Computed values

crystal  symmetry  system  method  remark  result  observed
PdGeSe4  P2/m  sheet, 2 layers  rVV10  -  ionization potential 5.65 eV  -
Au2Cu3  -  (001) film, about 15 Å thick, with Pd for the outermost Au  HSE06  -  work function 4.47 eV  -
2H beta-gallium(II) selenide  -  point defect Rh_{Se}, 1-in-16 replacement  rMS-RPBEl  doubtful: it includes the strain energy of another functional's geometry  substitution energy 3.15 eV  -
Ga2BP3  P3m1  neutral point defect V_{B} (site 2 of 2), 48-atom supercell, elemental reference states  PBEsol  doubtful  formation energy 1.60 eV  -
Po3Bi2  R-3m  sheet, 1 layer  PBEsol+D3  -  electron affinity 4.40 eV  -
CuP4 (copper phosphide)  P21/c  -  r2SCAN  -  lattice constant a 4.901 Å; lattice constant b 4.916 Å; lattice constant c 7.051 Å; density 3.702 g/cm³; mean distance to the nearest neighbour 2.233 Å; β of the conventional cell 98.14 °  -
AgCd2AlSe4 (silver cadmium aluminum selenide)  I-42m  (100) slab, 6.0 Å thin film  HSE06  -  electron affinity 4.26 eV  -
Sr2RhCoSi2 (strontium rhodium cobalt silicide)  P-4m2  point defect Pb_{Si}, 25% Pb-doped  TASK  -  density of states within about 0.4 eV of the Fermi level 0.528 states/eV per atom  -
K2Sn3Te5 (potassium tin telluride)  C2/m  (100) slab, 13.6 Å thin film  HSE06  -  calculated smallest direct gap 0.732 eV  -
Y5PdTe4  I4/m  -  r2SCAN  -  formation energy -1.42 eV/atom  -
Ca2Pt4ZnSi3  P-4m2  Ga substituting for Pt (site 2 of 3), 1 in 16  SOGGA  doubtful: it includes the strain energy of another functional's geometry  substitution energy 1.04 eV  -
Ca2Ru4B2Sn3Si  I4mm  -  r2SCAN  -  volume 17.6 Å³/atom  -
Cs5CuSb2 (cesium copper antimonide)  R-3m  (11-20) slab, 15.9 Å thin film  HSE03  -  electron affinity 1.65 eV  -
SnGe12Si3  P3m1  Sb substituting for Si (site 2 of 3), 1 in 9  r2SCAN+rVV10  doubtful: it includes the strain energy of another functional's geometry  substitution energy 0.81 eV  -
Ta-Co compound Ta5Co  Cmmm  -  EAM (force field)  without LO-TO splitting  highest zone-center phonon 190 cm-1  -
Hf2SSe3  P3m1  -  PBEsol  -  calculated widest gap near the Fermi level 0.385 eV; calculated gap between filled and empty levels 0.385 eV  Hf2SSe3 (alloy, P-3m1): band gap = 1.35 eV (300 K, optical absorption edge)